DFT results

| Formula | Symmetry | Case | Theory | Remark | Result | lab value |
|---|---|---|---|---|---|---|
| Mg4AuGaSi | P4/mmm | - | r2SCAN | - | width of the photon-energy range with indefinite permittivity 0.00 eV; C*ab 3; lightness L* 81; CIELAB a* -3; CIELAB yellow-blue coordinate b* 0.0; lowest plasma energy ħω_p over all polarisations 3.54 eV | - |
| La₂W₃O₁₂ | P4̄2₁m | gap: HSE06, wavelength: 589, thickness: 500 | r2SCAN with independent particles and HSE06's gap, where absorption reaches 1 per μm | - | photon energy at α = 1 × 10⁴ cm⁻¹ 6.22 eV | - |
| MgHgZn2Se4 | I-42m | - | perturbation theory (r2SCAN) | - | AMSET input high-frequency relative permittivity 6.5 | - |
| BaPd₄Sb₃ | Cmcm | (021) face | r2SCAN | perhaps lowered by a distortion | γ_surf 0.6 J/m2 | - |
| AcGaN₂ | P2₁/c | - | r2SCAN | - | calculated density 8.29 g/cm^3; decomposition energy ΔEd (compound minus competing phases) 46 meV per atom; cohesive energy 4.96 eV/atom | - |
| CaGdTiMoO₆ | P2₁ | - | r2SCAN+U | - | calculated density 6.04 g/cm^3; decomposition energy ΔEd (compound minus competing phases) 26 meV per atom | - |
| YFeB₂ | Pnma | (112) face | r2SCAN | - | γ_surf 1.9 J/m2 | - |
| Pt2Si | Fm-3m | (100) surface | r2SCAN | - | γ_surf 1.5 J/m2 | - |
| D022-TiGa₃ | I4/mmm | (112) face | r2SCAN | - | γ_surf 1.3 J/m2 | - |
| NiO₂ | C2/m | - | r2SCAN+U+rVV10 | - | magnetic moment per atom 0.0 μB/atom | - |
| 15R-ZnS | R3m | - | HSE06 | - | computed smallest direct gap 3.46 eV | ZnS (zincblende, F-43m): band gap = 3.68 eV (300 K) |
| CuHg2AlTe4 | I-42m | - | r2SCAN | - | magnetic moment per atom 0.0 μB/atom | - |
| Ti3NbB3O13 | R3 | - | r2SCAN | - | electronic contribution to the dielectric constant 4.74; lowest Γ-point optical vibrational wavenumber 143 cm^-1; highest zone-centre phonon wavenumber with the longitudinal-optical (LO) correction 1186 cm^-1 | - |
| sanmartinite (ZnWO₄) | - | - | r2SCAN | - | volume 11 A^3/atom | volume = 11.03 Å³/atom (diffraction) |
| Zn₂Ni₁₁O₁₃ | Immm | - | Boltzmann equation in r2SCAN+U | without scattering by spins | average κ_lat (r2SCAN+U, 300 K) 23.3 W/m-K | - |
| columbite-type NiV₂O₆ | - | - | r2SCAN+U | without LO-TO splitting | highest optical phonon frequency at Γ 902 cm^-1 | - |